Computed values

Ga5AlN6 [Cm], -1.2% biaxial strain in the (001) plane | DFT-PBE | lattice constant a 16.44 Å | b lattice parameter 3.165 Å | length of lattice vector c 5.239 Å | ρ_calc 5.601 g/cm3 | mean nearest-neighbor separation 1.931 Å | shortest bond length from Al to its first coordination sphere 1.891 Å
rock salt RbI | DFT-r2SCAN | lattice constant a 7.404 Å | ρ_calc 3.475 g/cm3 | mean nearest-neighbor separation 3.702 Å [lab value: a = 7.34 Å (298 K), density = 3.55 g/cm³ (NaCl type)]
NdMn₂Si₂ [I4/mmm, #139] | DFT-PBEsol | lattice constant a 3.873 Å | length of lattice vector c 10.45 Å | ρ_calc 6.572 g/cm3 | mean nearest-neighbor separation 2.481 Å | shortest bond length from Mn to its first coordination sphere 2.345 Å | d_max from Mn to its first coordination shell 2.345 Å [lab value: a = 4.008 Å (X-ray diffraction)]
SrScCu₁₀ [P6/mmm, #191], pressurized to 8 GPa | DFT-PBE | lattice constant a 4.944 Å | length of lattice vector c 8.039 Å | ρ_calc 7.495 g/cm3 | mean nearest-neighbor separation 2.516 Å | shortest bond length from Cu to its first coordination sphere 2.437 Å | d_max from Cu to its first coordination shell 2.493 Å
MgLa₂VO₆ [R3̄, #148] | PBE+U | lattice constant a 5.630 Å | length of lattice vector c 13.39 Å
α-GaPO4 [P3121], -0.75% biaxial strain in the (0001) plane | DFT-PBE | lattice constant a 4.972 Å | length of lattice vector c 11.30 Å | ρ_calc 3.391 g/cm3 | mean nearest-neighbor separation 1.596 Å | shortest bond length from P to its first coordination sphere 1.547 Å | d_max from P to its first coordination shell 1.547 Å [lab value: unstrained GaPO4 (P3121): density = 3570 kg/m³; unstrained GaPO4 (α-quartz homeotype, P3121): a = 4.901, c = 11.048 Å (single crystal, 298 K)]
HfNb2N3 [P4/mmm], at 3 GPa | DFT-r2SCAN | lattice constant a 3.129 Å | length of lattice vector c 13.36 Å | ρ_calc 10.32 g/cm3 | mean nearest-neighbor separation 2.191 Å | shortest bond length from Hf to its first coordination sphere 2.199 Å | d_max from Hf to its first coordination shell 2.233 Å
HgZnTe2 [P3m1], +1.5% uniaxial strain along [0001] | DFT-PBEsol | lattice constant a 4.417 Å | length of lattice vector c 7.436 Å | ρ_calc 6.890 g/cm3 | mean nearest-neighbor separation 2.695 Å | shortest bond length from Hg to its first coordination sphere 2.795 Å | d_max from Hg to its first coordination shell 2.809 Å
Heusler LuCu₂In [Fm3̄m, #225] | DFT-PBEsol | lattice constant a 6.445 Å | ρ_calc 10.34 g/cm3 | mean nearest-neighbor separation 2.791 Å | shortest bond length from In to its first coordination sphere 2.791 Å | d_max from In to its first coordination shell 2.791 Å [lab value: a = 6.509 Å (diffraction)]
NaLaTi₂O₆ [P4/mmm, #123] | DFT-PBE | lattice constant a 3.892 Å | length of lattice vector c 7.871 Å | ρ_calc 4.925 g/cm3 | mean nearest-neighbor separation 2.098 Å | shortest bond length from Ti to its first coordination sphere 1.894 Å | d_max from Ti to its first coordination shell 2.042 Å
Hf2TiVO8 [P2], +2.4% uniaxial strain along [010] | DFT-PBEsol | lattice constant a 5.378 Å | b lattice parameter 5.594 Å | length of lattice vector c 5.625 Å | ρ_calc 6.506 g/cm3 | mean nearest-neighbor separation 1.942 Å | shortest bond length from Hf to its first coordination sphere 2.039 Å
TiGeO₄ [Pmmm, #47], uniaxially strained by -2% along [100] | DFT-PBE | lattice constant a 2.870 Å | b lattice parameter 6.529 Å | length of lattice vector c 6.529 Å | ρ_calc 5.009 g/cm3 | mean nearest-neighbor separation 1.914 Å | shortest bond length from Ge to its first coordination sphere 1.895 Å
ZrNiC₂ [Pnma, #62] | DFT-PBE | lattice constant a 5.575 Å | b lattice parameter 4.511 Å | length of lattice vector c 6.353 Å
ordered Na₀.₅Li₀.₅AuGe [Imm2, #44] | DFT-r2SCAN | lattice constant a 4.318 Å | b lattice parameter 6.924 Å | length of lattice vector c 7.605 Å | ρ_calc 8.313 g/cm3 | mean nearest-neighbor separation 2.675 Å | shortest bond length from Li to its first coordination sphere 2.991 Å
La2AlInGeSi [Imm2], -1.5% uniaxial strain along [100] | DFT-PBEsol | lattice constant a 4.242 Å | b lattice parameter 4.424 Å | length of lattice vector c 15.10 Å | ρ_calc 6.099 g/cm3 | mean nearest-neighbor separation 2.726 Å | shortest bond length from Al to its first coordination sphere 2.424 Å
TaNbN [Cm, #8], (001)-plane biaxial strain: +3% | DFT-PBEsol | lattice constant a 5.418 Å | b lattice parameter 9.386 Å | length of lattice vector c 4.810 Å | ρ_calc 11.72 g/cm3 | mean nearest-neighbor separation 2.163 Å | shortest bond length from Nb to its first coordination sphere 2.170 Å
Hf₉V₄As [P6₃/mmc, #194] | DFT-PBE | lattice constant a 8.554 Å | length of lattice vector c 8.625 Å
In₂GaSb₃ [Imm2, #44] | DFT-r2SCAN | lattice constant a 4.535 Å | b lattice parameter 13.60 Å | length of lattice vector c 6.420 Å | ρ_calc 5.574 g/cm3 | mean nearest-neighbor separation 2.720 Å | shortest bond length from In to its first coordination sphere 2.822 Å
AlBN₂ [P3m1, #156], pressurized to 4 GPa | DFT-PBEsol | lattice constant a 2.835 Å | length of lattice vector c 4.651 Å | ρ_calc 3.376 g/cm3 | mean nearest-neighbor separation 1.634 Å | shortest bond length from Al to its first coordination sphere 1.794 Å | d_max from Al to its first coordination shell 1.882 Å
Na2PbSnO4 [P-6m2], at 5 GPa | DFT-PBE | lattice constant a 3.938 Å | length of lattice vector c 9.207 Å | ρ_calc 5.854 g/cm3 | mean nearest-neighbor separation 2.162 Å | shortest bond length from Pb to its first coordination sphere 2.274 Å | d_max from Pb to its first coordination shell 2.274 Å
Ag2CuSn [P21/m], +2.4% biaxial strain in the (001) plane | DFT-PBE | lattice constant a 5.086 Å | b lattice parameter 4.772 Å | length of lattice vector c 5.961 Å | ρ_calc 9.137 g/cm3 | mean nearest-neighbor separation 2.824 Å | shortest bond length from Sn to its first coordination sphere 2.791 Å
Na₄PNF₂ [P3m1, #156], pressurized to 9 GPa | DFT-PBE | lattice constant a 3.597 Å | length of lattice vector c 9.799 Å | ρ_calc 2.646 g/cm3 | mean nearest-neighbor separation 2.135 Å | shortest bond length from Na to its first coordination sphere 2.077 Å | d_max from Na to its first coordination shell 2.410 Å
TaTi₂Si₃C₆ [P3m1, #156] | DFT-PBEsol | lattice constant a 3.185 Å | length of lattice vector c 16.02 Å | ρ_calc 5.111 g/cm3 | mean nearest-neighbor separation 1.946 Å
Cu2Ga3Al3 [P-4m2], at 10 GPa | DFT-PBEsol | lattice constant a 3.789 Å | length of lattice vector c 7.679 Å | ρ_calc 6.283 g/cm3 | mean nearest-neighbor separation 2.679 Å | shortest bond length from Al to its first coordination sphere 2.679 Å | d_max from Al to its first coordination shell 2.700 Å